How well do first-principles methods describe KAu4Sn2 (I-4c2)?

Volume. Measurements give 22.86 Å³/atom (diffraction). Calculations give 23.64 Å³/atom with DFT (r2SCAN).